At the r2SCAN+rVV10 level, CH4O2Se (P-1) shows a mass per unit volume of 2.58 g cm⁻³, an energy above the convex hull of competing phases of 333 meV atom⁻¹ and a cohesive energy E$_{c}$ of 3.65 eV atom⁻¹.
At the r2SCAN meta-GGA level, monoclinic MnFeGe$_{2}$ (P2$_{1}$, monoclinic) shows a mass per unit volume of 7.81 g cm⁻³, an energy above the convex hull of competing phases of 135 meV atom⁻¹, a cohesive energy E$_{c}$ of 3.90 eV atom⁻¹ and an electronic density of states at the Fermi level N(E$_{F}$) of 0.46 per eV per atom.
At the r2SCAN meta-GGA level, Cs2ThU3O12 (Fmmm) shows a cell volume per atom of 17.9 A^3/atom.
According to r2SCAN+rVV10, TiZr₂I₆ (P2₁/m, No. 11) has a mass per unit volume of 5.68 g cm⁻³ and a cohesive energy E$_{c}$ of 3.82 eV atom⁻¹.
At the r2SCAN+U level, trigonal BaCoIO$_{6}$ (P312, trigonal) shows a magnetic moment per atom of 0.00 μB per atom.
According to r2SCAN+U, VO (Amm2) has an energy above the convex hull of competing phases of 25 meV atom⁻¹.
At the r2SCAN meta-GGA level, orthorhombic LiCoGe (Pnma, orthorhombic) shows a cell volume per atom of 13.7 A^3/atom.
At the r2SCAN+rVV10 level, hexagonal CsCdAs (P6$_{3}$/mmc, hexagonal) shows a cell volume per atom of 34.3 A^3/atom.
According to GGA-PBE, rock-salt HoSe (remark: 4f levels left out) has a theoretical band-gap energy of 0.00 eV.
According to r2SCAN meta-GGA, orthorhombic MgZrF$_{6}$ (Imm2, orthorhombic) has a theoretical band-gap energy of 6.13 eV.
At the r2SCAN meta-GGA level, hexagonal Y$_{2}$MgN (P6$_{3}$/mmc, hexagonal) shows an enthalpy of formation of -0.92 eV atom⁻¹.
According to HSE06 hybrid DFT, orthorhombic LiBO$_{2}$ (Aem2, orthorhombic) has a theoretical band-gap energy of 7.38 eV. Experiment gives LiBO2 (P21/c) an optical gap of 7.56 eV (vacuum-UV transmission cutoff).
At the r2SCAN meta-GGA level, monoclinic U$_{2}$W$_{3}$Si$_{4}$ (P2$_{1}$/c, monoclinic) shows a largest site-resolved magnetic moment of 1.92 Bohr magnetons, a magnetic polarization J of 0.34 T, an abs((N_↑ − N_↓)/(N_↑ + N_↓)) at E$_{F}$ of 28 % and an energy advantage of parallel spin alignment over the best alternative arrangement of 8 meV per magnetic atom.
According to r2SCAN meta-GGA, CdZn9 (P-6m2) has a cell volume per atom of 15.1 A^3/atom.
According to r2SCAN meta-GGA, monoclinic Cs$_{3}$AgO$_{2}$ (C2/c, monoclinic) has a magnetic moment per atom of 0.00 μB per atom.
At the r2SCAN meta-GGA level, monoclinic Hg$_{2}$PuF$_{8}$ (C2, monoclinic) (remark: the magnetic order is undecided) shows a largest site-resolved magnetic moment of 3.50 Bohr magnetons, a magnetic polarization J of 0.28 T and an energy advantage of parallel spin alignment over the best alternative arrangement of 0.0 meV per magnetic atom.